Task: estimate the LDA result for a (100) slab of SrTeF6 [C2/m] (8.9 Å thick).
Answer: VBM depth below vacuum 7.8 eV

Task: estimate the r2SCAN+D3(BJ)-ATM+SOC result for a (100) slab of Sc5AsSe5 [C2/m] (5.7 Å thick).
Answer: calculated energy band gap 0.0 eV

Task: estimate the r2SCAN+SOC result for Pd6Al5 [C2/m].
Answer: electronic density of states near the Fermi level (within about 0.4 eV) 0.365 states/eV per atom

Task: estimate the PBEsol result for Ti3Ag2Al [P4/mmm].
Answer: electronic density of states near the Fermi level (within about 0.4 eV) 1.068 states/eV per atom, spin polarization around the Fermi energy 0.03 % and largest single-site spin moment (m_max) 0.172 Bohr magnetons

Task: estimate the PBEsol+DMFT result for a (001) slab of Pd4Ag [Immm] (6.9 Å thick).
Answer: calculated energy band gap 0.0 eV

Q: What does HSE06 give for the (110) surface of TaNi4Al5 [P4/mmm] (4.0 Å film)?
A: The E_vac − EF is 4.6 eV.

Q: What does PBEsol give for FeSeO [P21/c]?
A: The lattice constant a is 5.289 Å, the lattice parameter b is 5.153 Å, the length of lattice vector c is 5.302 Å, the ρ_calc is 7.177 g cm⁻³, the average nearest-neighbor distance is 1.993 Å and the interaxial angle β in the conventional cell is 105.0 degrees.

Q: What does HSE06 give for Sn substituting for Ti in B11 TiAg [P4/nmm] (1 in 16)?
A: The ΔE_sub is 0.0 eV.

Task: estimate the PBEsol result for W2Co3Pt4 [C2/m].
Answer: magnetic moment 0.3 μ_B/atom

Q: What does MS-B86bl give for a neutral Re-on-Se antisite (site 2 of 4) in Nb2MoReSe8 [Pmm2] (24-atom cell, from the pure elements) (remark: doubtful: it includes the strain energy of another functional's geometry)?
A: The E_f is 4.5 eV.

Task: estimate the r²SCAN result for a (100) slab of In2AlN3 [I-4m2] (6.7 Å thick).
Answer: surface energy 1.7 J m-2

Task: estimate the GAM result for Fr2KAlCl6 [Fm-3m].
Answer: calculated energy band gap 4.7 eV

Task: estimate the PBEsol result for the (100) surface of SnSi2Ge3 [C2/m] (17.2 Å film, hydrogen-capped).
Answer: E_surf with the bulk solid and H2 molecules as reference states 0.469 J m-2

Task: estimate the r²SCAN result for Co at the Al position (Co_Al) in PdAl2 [Fm-3m] (on 1 of 16 sublattice sites).
Answer: electronic density of states near the Fermi level (within about 0.4 eV) 0.399 states/eV per atom, spin polarization around the Fermi energy -5.78 %, total magnetization of the cell 2.019 Bohr magnetons and largest single-site spin moment (m_max) 2.042 Bohr magnetons

Q: What does r²SCAN give for Na3NbSe4 [I-43m]?
A: The atomic volume is 26 Å³ per atom.

Task: estimate the LDA result for the (110) surface of PdAg8 [I4/mmm] (12.1 Å film).
Answer: calculated energy band gap 0.0 eV

Task: estimate the HSE06 result for a (100) slab of CsRbPdSe2 [Imm2] (15.3 Å thick).
Answer: electron affinity 2.2 eV

Task: estimate the MS1 result for a (001) slab of Ca3FeN3 [Cmcm] (5.0 Å thick).
Answer: electronic density of states near the Fermi level (within about 0.2 eV) 0.160 states/eV per atom, spin polarization around the Fermi energy 100 % and largest single-site spin moment (m_max) 1.961 Bohr magnetons

Task: estimate the PET-OMAD-S (machine-learned potential) result for ScZrZn2 [Cmcm].
Answer: Voigt–Reuss–Hill shear modulus 39.16 GPa, modulus of elasticity (Hill average) 103.0 GPa, Poisson's ratio νH in the Hill approximation 0.315, polycrystalline P-wave velocity 4.833 km/s, transverse elastic wave velocity in the polycrystal 2.510 km/s and Debye temperature ΘD from the average sound velocity 320.1 K

Task: estimate the PBEsol result for a neutral O vacancy in La3GaO [C2/m] (30-atom cell).
Answer: electronic density of states near the Fermi level (within about 0.4 eV) 0.985 states/eV per atom

Q: What does rev-vdW-DF2 give for the neutral O interstitial (O_i) in Ba6Ga5N [R-3c] (24-atom host supercell) (remark: doubtful: the average over energy may be far from the value at the Fermi level itself, and can even change the other way)?
A: The electronic density of states near the Fermi level (within about 0.4 eV) is 0.383 states/eV per atom.

Task: estimate the r2SCAN+SOC result for the (10-10) surface of Hf6VAs2 [P-62m] (12.7 Å film).
Answer: E_vac − EF 3.7 eV

Task: estimate the HISS+SOC result for a (010) slab of SnPtO4 [Cmmm] (13.2 Å thick).
Answer: electron affinity 6.4 eV

Task: estimate the MS-PBEl result for a neutral In vacancy (site 2 of 2) in Ti12PtIn3 [P4/mmm] (32-atom cell).
Answer: electronic density of states near the Fermi level (within about 0.4 eV) 1.411 states/eV per atom

Task: estimate the r²SCAN result for the neutral Cu interstitial (Cu_i) in Cs2SbSnH [P-1] (30-atom host supercell, chemical potentials taken from the elemental phases).
Answer: E_f 1.4 eV

Q: What does MACE-MPA-0 (machine-learned potential) give for the (001) surface of Na3Ca2BiO6 [Fddd] (10.0 Å film)?
A: The surface energy is 0.9 J m-2.

Q: What does PBEsol give for P at the N position (P_N) in Na5MoNO4 [Cmcm] (on 1 of 4 sublattice sites)?
A: The ΔE_sub is 0.8 eV.

Q: What does PET-MAD-S 1.6 (machine-learned potential) give for the neutral Sc vacancy (V_Sc) (next to 5 Hf, 2 Sc and 5 Zr) in Sc3Hf4Zr4 [P-1] (44-atom host supercell, chemical potentials taken from the elemental phases)?
A: The E_f is 1.9 eV.

Task: estimate the PBEsol result for P at the Sn position (P_Sn) in Cd2SnO4 [Pbam] (on 1 of 4 sublattice sites).
Answer: calculated largest energy gap near the Fermi level 0.252 eV and calculated E_gap (HOMO-LUMO) 0.000 eV

Task: estimate the r2SCAN+D4 result for the neutral O vacancy (V_O) (site 6 of 6) in MgCd3Zn2O6 [Cm] (24-atom host supercell, chemical potentials taken from the elemental phases).
Answer: E_f 3.4 eV

Task: estimate the OFR2 result for Nb substituting for Zr in ZrMoSi4C6 [Pmm2] (1 in 4) (remark: doubtful: it includes the strain energy of another functional's geometry).
Answer: ΔE_sub 0.5 eV

Task: estimate the r2SCAN+D3(BJ) result for alpha-MgCl2 [R-3m].
Answer: atomic volume 22 Å³ per atom
In the lab, it shows a volume of 21.88 Å³/atom (diffraction).